We ran ωB97X on Pb3HgTe4 (P1) (P1 ordered phase, 46% dissimilar pairs) (remark: doubtful: it includes the strain energy of another functional's geometry) and found that its energy relative to the ordered C2/m structure is -40.05 meV/atom. We ran r2SCAN on Hf2Ir3CuSi4 (P-4m2) and found that its formation energy per atom is -0.77 eV per atom. We ran PBEsol on Ni5Ge (C2/m) (ε_biax = +2% in the (100) plane) and found that its DOS within ~0.2 eV of E_F is 1.347 states/eV per atom, its spin polarisation near the Fermi level is -20.75 %, its maximum local spin moment is 0.155 Bohr magnetons, its energy relative to the unstrained structure is 9.636 meV/atom and its average of the two in-plane principal stresses (tension taken as positive) is 7.095 GPa. When MgMn2Zn3S2Se4 (Cm) is calculated with PET-OMat-S+D3(BJ) (machine-learned potential), the lowest q = 0 optical phonon frequency ν_opt (minus sign if imaginary) is 40.17 cm^-1. When Sr2CaMgCu4Sb4 (C2/m) (ε_biax = -0.5% in the (001) plane) is calculated with PET-OMAD-S (machine-learned potential), the energy relative to the unstrained structure is 0.348 meV/atom and the average of the two in-plane principal stresses (tension taken as positive) is -0.514 GPa. When 2H-ZnS is calculated with LDA, the m_h* (harmonic average over directions) is 0.432 m0. In experiments on it, the hole mass is 1.4 m_e (along c, top). We ran PBEsol on Y3CoZn2 (P4/mmm) (at 2 GPa) and found that its relative volume change is -2.507 %. When MgCoPb (P4/nmm) is calculated with HSE06, the K_0 is 69 GPa. We ran r2SCAN on Nb2CoAl4 (Cm) (no spin) and found that its cell volume per atom is 15.2 A^3/atom. When K2ZrPoO6 (P4/mmm) (P4/mmm ordered phase, 67% dissimilar pairs) is calculated with r2SCAN, the calculated density is 5.586 g/cm^3 and the ⟨d_NN⟩ is 2.211 Å. When CSe2 (P42/mnm) (+0.75% shear strain between [110] and [001]) is calculated with rVV10 (remark: doubtful), the CBM effective mass is 0.82 m0. We ran evGW0@r2SCAN on HfSiO4 (F-43m) (-2.4% [110] uniaxial strain) and found that its theoretical lowest direct bandgap is 7.382 eV. We ran r2SCAN+rVV10 on ZrTiPd2Si2 (R3m) and found that its m_h* (harmonic average over directions) is 0.695 m0. We ran PBEsol on B7N2P2As3 (Cm) and found that its lowest q = 0 optical phonon frequency ν_opt (minus sign if imaginary) is -50.80 cm^-1. We ran r2SCAN on Ta2MoSi2 (P4/mbm) and found that its theoretical energy gap is 0.00 eV. When BaAgSeF (P4/nmm) is calculated with SevenNet-0 (machine-learned potential), the cell volume per atom is 23.2 A^3/atom. We ran PET-OMat-S (machine-learned potential) on In2Al4N3P3 (P3m1) (remark: without LO-TO splitting) and found that its highest optical phonon frequency at Γ is 709 cm^-1. We ran PBEsol on LaPtPb2Si (I4mm) ([110] axis strained by +2.4%, remaining dimensions unchanged) and found that its theoretical energy gap is 0.00 eV. We ran r2SCAN on HfZrV6Ge4 (Amm2) (ε_biax = +2.4% in the (001) plane) and found that its energy relative to the unstrained structure is 15.81 meV/atom and its average of the two in-plane principal stresses (tension taken as positive) is 6.575 GPa. We ran mTASK on SrBi2Se6 (P-31m) and found that its DOS within ~0.2 eV of E_F is 0.438 states/eV per atom. When Mn2Co4SiGe (P4/mmm) is calculated with r2SCAN, the formation energy per atom is -0.42 eV per atom. When PbSi5C3Ge3 (P3m1) is calculated with PBEsol, the formation energy per atom is 0.24 eV per atom. We ran r2SCAN on Sn6S5 (C2/m) ([001] axis strained by +1.6%, remaining dimensions unchanged) and found that its DOS within ~0.4 eV of E_F is 0.270 states/eV per atom, its energy relative to the unstrained structure is 1.177 meV/atom and its stress along the uniaxial loading direction (positive for tension) is 0.952 GPa. We ran r2SCAN on Ga5AlP2As4 (Pmm2) and found that its CBM effective mass is 0.10 m0.